FeB-type hafnium monosilicide, point defect Nb_Hf, 25% Nb substitution
functional: r2SCAN+SOC
density of states within about 0.4 eV of the Fermi level: 0.339 states/eV per atom

zincblende Si0.5Ge0.5
functional: GGA-PBEsol
shear modulus (Hill average): 56.28 GPa
Young's modulus (Hill average): 137.3 GPa
elastic constant C11: 137.8 GPa
elastic constant C12: 53.63 GPa
elastic constant C44: 68.39 GPa
Poisson's ratio (Hill average): 0.220

Ge7Si5 (space group P3m1), point defect As_Si (site 2 of 5), 1 out of 15
functional: GGA-PBE
lattice constant a: 4.009 Å
lattice constant c: 19.56 Å
mean distance from the doped site to its 4 nearest neighbours: 2.539 Å
change in volume per atom: 1.372 %

orthorhombic germanium monosulfide
functional: HSE06@PBE
calculated smallest direct gap: 1.808 eV
measured: smallest direct gap 1.7 eV (single crystal, 20 K, photoreflectance)

ZrHf2Se3Te3 (space group P3m1), point defect V_Zr (q = 0), 36-atom cell, chemical potentials of the pure elements
functional: DFT-LDA
remark: doubtful: it includes the strain energy of another functional's geometry
formation energy: 5.2 eV

Al4N3F3(100) slab (space group C2), film 8.2 angstroms in thickness
functional: GGA-PBE
ionization potential: 4.9 eV

Si2CGe (space group P3m1), (11-20) surface, 7.1 Å film
functional: DFT-LDA
remark: doubtful: it includes the strain energy of another functional's geometry
surface energy: 1.0 J/m²

ordered In0.5Ga0.5P0.5As0.5 (space group Cm), point defect S_P (next to 3 Ga and 1 In), 1 out of 8
functional: RPBE
calculated gap between filled and empty levels: 0.000 eV

S phase (Al2CuMg), (001) face, film 7.1 angstroms in thickness
functional: DFT-LDA
calculated band gap: 0.0 eV

zincblende aluminum phosphide(110) slab, film 9.7 angstroms in thickness
functional: DFT-LDA
ionization potential: 5.8 eV

B2NP (space group R3m), point defect Ga_B (next to 1 N), 1 out of 26
functional: PET-OMat-S (machine-learned potential)
substitution energy: 4.3 eV

NiPtSi2(100) slab (space group Pmn2_1), film 10.5 angstroms in thickness
functional: r²SCAN
density of states within about 0.2 eV of the Fermi level: 0.327 states/eV per atom

Cd2SSe (space group P63mc), (10-10) surface, 3.7 Å film
functional: r²SCAN
electron affinity: 3.8 eV

indium(I) iodide(001) slab (space group Cmcm), film 11.7 angstroms in thickness
functional: GGA-PBEsol
electron affinity: 3.7 eV

AlGa2N3 (space group P3m1), point defect O_N (next to 4 Ga), +4.5% biaxial strain in the (0001) plane (cubic {111}), 1 in 12 substituted
functional: GGA-PBEsol
lattice constant a: 3.294 Å
lattice constant c: 7.613 Å
mean distance from the doped site to its 4 nearest neighbours: 2.052 Å
change in volume per atom: 0.389 %

ordered ScAl0.5Ga0.5O3 (space group R3)
functional: SevenNet-0 (machine-learned potential)
bulk modulus: 178 GPa

ordered Hf0.125Zr0.875N (space group C2/m)
functional: DFT-LDA
density of states within about 0.4 eV of the Fermi level: 0.340 states/eV per atom

Heusler SnAg2Li
functional: PBE+D3(BJ)
density of states within about 0.4 eV of the Fermi level: 0.238 states/eV per atom

Co6TiGe6 (space group P6/mmm)
functional: PET-OMat-S (machine-learned potential)
volume: 13 Å³ per atom

Cr2VCs3F12 (space group Amm2)
functional: GGA-PBEsol
volume: 17 Å³ per atom

Mg2ZnO3 (space group I4/mmm), (001) surface, 19.0 Å film
functional: PBE0@PBE
electron affinity: 1.6 eV

WTaN2 (space group P3m1)
functional: GGA-PBEsol
remark: doubtful: it includes the strain energy of another functional's geometry
formation energy: -0.7 eV per atom

Pb4SnSe5 (space group I4/mmm), (100) surface, 4.4 Å film
functional: GGA-PBE
mean distance to the nearest neighbour: 2.840 Å
distance between the film's outermost nuclei: 2.097 Å
shortest distance between two atoms: 2.800 Å

MoTaN (space group P4/nmm), point defect C_N, 1 out of 8
functional: GGA-PBE
lattice constant a: 3.099 Å
lattice constant c: 7.819 Å
mean distance from the doped site to its 6 nearest neighbours: 2.193 Å
change in volume per atom: 0.360 %